Task: estimate the r²SCAN+rVV10 result for BiLaSe [I4/mmm, no. 139].
Answer: calculated Eg 0.00 eV

Q: What does DFT (r2SCAN) give for ScTi2Ni9 [P4/mmm]?
A: The calculated Eg is 0.00 eV.

Q: What does hybrid DFT (HSE06) give for C10H8N2O2S [P-1, no. 2]?
A: The calculated Eg is 3.66 eV.

Task: estimate the r²SCAN+rVV10 result for Bi4BaO6Cl2 [I4/mmm, no. 139].
Answer: calculated Eg 0.00 eV

Task: estimate the hybrid DFT (HSE06) result for Rb6O5AsCl [F-43m, no. 216].
Answer: calculated Eg 2.87 eV

Task: estimate the r²SCAN+rVV10 result for Li6VAt8 [Fm-3m].
Answer: calculated Eg 2.17 eV

Q: What does hybrid DFT (HSE06) give for 15R-carborundum?
A: The calculated Eg is 2.85 eV.
As measured, SiC (R3m) has a band gap of 3.0 eV (15R, indirect).

Q: What does DFT (r2SCAN) give for Fe5Mg [F-43m, no. 216]?
A: The calculated Eg is 0.00 eV.

Task: estimate the GW (G₀W₀@r²SCAN) result for scheelite calcium tungsten oxide.
Answer: calculated Eg 6.57 eV

Task: estimate the hybrid DFT (HSE06) result for PdRh2La2Si3 [Amm2, no. 38].
Answer: calculated Eg 0.00 eV

Task: estimate the r²SCAN+rVV10 result for AuBr2Cl [P21/c, no. 14].
Answer: calculated Eg 1.19 eV

Q: What does hybrid DFT (HSE06) give for MgSi [Pnma, no. 62]?
A: The calculated Eg is 0.00 eV.

Q: What does hybrid DFT (HSE06) give for yttrium monotelluride [P4/nmm, no. 129]?
A: The calculated Eg is 0.00 eV.
In the lab, YTe (Fm-3m) shows a band gap of 0 eV (a metal, no gap).

Q: What does hybrid DFT (HSE06) give for Ag2CaSe2 [P-3m1, no. 164]?
A: The calculated Eg is 1.49 eV.

Q: What does hybrid DFT (HSE06) give for Cr2SrCs3Cl9 [C2, no. 5]?
A: The calculated Eg is 2.47 eV.

Q: What does hybrid DFT (HSE06) give for Zn3CdSe4 [P-4m2, no. 115]?
A: The calculated Eg is 2.11 eV.
Experimentally, Zn3CdSe4 (alloy, F-43m) has a band gap of 2.46 eV (film, 15 K, photoluminescence).

Q: What does hybrid DFT (HSE06) give for EuNiIO6 [P312]?
A: The calculated Eg is 1.82 eV.

Task: estimate the DFT (r2SCAN) result for InAuScY [F-43m, no. 216].
Answer: calculated Eg 0.00 eV

Q: What does hybrid DFT (HSE06) give for CuCsSe4 [P212121, no. 19]?
A: The calculated Eg is 1.92 eV.

Task: estimate the hybrid DFT (HSE06) result for VS2O8Cl [C2/m, no. 12].
Answer: calculated Eg 1.53 eV

Task: estimate the DFT (r2SCAN) result for RuZr2Si2 [C2/m, no. 12].
Answer: calculated Eg 0.00 eV

Task: estimate the hybrid DFT (HSE06) result for Zn2WMoO6 [P21/c].
Answer: calculated Eg 1.31 eV

Task: estimate the hybrid DFT (HSE06) result for ULa2K2Se6 [C2/m, no. 12].
Answer: calculated Eg 2.59 eV

Q: What does hybrid DFT (HSE06) give for Cd2SbCl [I-42d]?
A: The calculated Eg is 1.05 eV.